First-principles data

crystal & symmetry & case & lab value & functional & remark & result \\
\hline
hcp titanium & - & - & - & r²SCAN & - & relative spread of the superconducting gap over the Fermi surface (r2SCAN, with any SOC correction) 63 %; clean-limit λL (r2SCAN, SOC-corrected where applicable) 63 nm; clean-limit coherence length (r2SCAN, with any SOC correction) 148 nm; λep⟨(ħω)²⟩ in r²SCAN, including any correction for spin–orbit coupling 229 meV²; logarithmic average phonon frequency ω_log in r2SCAN, including any spin-orbit correction 16.8 meV \\
Zr₃NbC & C2/m, monoclinic & - & - & r²SCAN & - & magnetic moment per atom 0.00 μB per atom \\
Sr2La2Cr3SbO12 & C2/m & - & - & HSE06 & with a line 96% as strong at 387 cm⁻¹ & strongest IR-active phonon frequency from the HSE06 hybrid functional 616 cm-1 \\
sulvanite Cu₃NbTe₄ & - & - & - & r²SCAN & - & r2SCAN λep at a hole doping of 0.05 h⁺/atom 0.216; Allen–Dynes log-average phonon frequency (0.05 holes/atom, r2SCAN) 11.5 meV; anisotropic Tc at a doping of 0.05 holes per atom (r2SCAN) 0.0 K; superconducting Tc at 0.05 holes/atom (r2SCAN) 0.0 K \\
Mg₅Te₄S & I-4m2, tetragonal & - & - & r2SCAN+rVV10 & - & κL along the highest-κ direction at 300 K (r2SCAN, BTE) 8.63 W/(m·K) \\
Zn₃BeTe₄ & I-42m, tetragonal & (001) facet & - & r2SCAN+rVV10 & - & surface energy γ 0.65 J/m² \\
SmRu2Si2 & I4/mmm & - & - & r2SCAN, with independent particles & - & extinction coefficient k of the film at 365 nm 1.78; optical constant n of the film at a wavelength of 365 nm 2.43 \\
Hf5Si3 & P63/mcm & - & - & r²SCAN & - & G 96 GPa; tensile modulus 237 GPa \\
stannite CZTS & - & - & Cu2ZnSnS4 (I-4): volume = 20.02 Å³/atom (293 K, diffraction) & r²SCAN & - & volume 19.8 Å3/atom \\
CuGeON & Pmc2₁, orthorhombic & - & - & an optimally tuned hybrid (PBE-based) & - & tuned amount of Fock exchange in the short range 28.7 %; mean-square spread of the Wannier orbital chosen for optimal tuning 0.65 Å² \\
ZnBeTe₂ & P-4m2, tetragonal & - & - & r2SCAN with independent particles and HSE06's gap, at long wavelengths & - & zero-frequency birefringence at the independent-particle level 0.029; static refractive index in the independent-particle approximation 2.70 \\
YWN₂ & Pnma, orthorhombic & (212) facet & - & r²SCAN & - & surface energy γ 1.95 J/m² \\